Calculated properties

optB88-vdW predicts that ordered Pd5Se0.5S3.5 (P1) has a computed E_g of 0.00 eV. r2SCAN+D3(BJ) predicts that the tantalum tungsten molybdenum selenide TaWMo2Se8 (Imm2) has a computed E_g of 0.00 eV. DFT-HSE06 predicts that hexagonal WC (P-6m2) (-1.5% biaxial strain in the (11-20) plane) has a computed E_g of 0.00 eV. In the lab, unstrained WC (P-6m2) shows a band gap of 0 eV (a metal, no gap). WC predicts that intermetallic MnCo2 (Fd-3m) (same cell size and shape as TiCo2) has a computed E_g of 0.00 eV. DFT-r2SCAN gives Mo2CAs (Pmm2) a computed E_g of 0.00 eV. DFT-PBEsol gives anatase (titania) (+2% (001) biaxial strain) a computed E_g of 1.90 eV. In the lab, unstrained TiO2 (anatase, I41/amd) shows a band gap of 3.2 eV (bulk). HSEsol gives the cerium ruthenium aluminum carbide Ce2Ru2Al2C (C2/m) (-0.5% strain applied along the [100] axis) a computed E_g of 0.00 eV. PBEsol+DMFT gives LuFeNSe (P4/mmm) (remark: not the ground state) a computed E_g of 0.65 eV. HSE06@PBE predicts that the magnesium gold fluoride MgAu2F12 (P-4m2) has a computed E_g of 3.58 eV. SCAN predicts that Ta2Mo2CN3 (P3m1) (-1% strain applied along the [0001] axis) has a computed E_g of 0.00 eV. r2SCAN+rVV10 predicts that AlBNP (C2/m) (same cell size and shape as GaBNP) has a computed E_g of 1.59 eV. r2SCAN+D3(BJ) predicts that GeI3 (R-3) (same cell size and shape as SiI3) has a computed E_g of 2.06 eV. DFT-PBEsol predicts that Al6PSb5 (Pmmm) has a computed E_g of 0.00 eV. PBEsol+SOC predicts that the uranium iron sulfide UFeS3 (Cmcm) (+0.8% strain applied along the [001] axis) has a computed E_g of 0.00 eV. r2SCANh predicts that tetragonal barium tungstate (+4.5% [001]/[110] shear strain) has a computed E_g of 6.09 eV. HISS gives CaMnRuSi2 (I-4m2) (spins parallel) a computed E_g of 0.00 eV. DFT-HSE06 predicts that InAlS2 (Cm) has a computed E_g of 1.45 eV. HSE06+D3 gives α-nitrogen (N) a computed E_g of 9.57 eV. In experiments on N2 (Pa-3), the optical gap is 8.5 eV (film, 6 K, VUV absorption). DFT-PBEsol gives WMo (Cmm2) (+2% biaxial strain in the (001) plane) a computed E_g of 0.00 eV. r2SCAN+rVV10 gives Ta5Si2C7 (R3m) (same cell size and shape as Ge5Si2C7) a computed E_g of 0.00 eV. HSE06+D3(BJ) gives C7H6IN3O4S2 (P1) a computed E_g of 4.27 eV. SCAN predicts that CuAsN2 (P1) has a computed E_g of 0.00 eV. PBEsol+D3(BJ) gives InBPSb (P222_1) a computed E_g of 0.00 eV. DFT-HSE06 gives SrPdCl6 (R-3m) (remark: doubtful: it relaxed to a cell whose proportions differ from the given one's by over 8%) a computed E_g of 2.42 eV.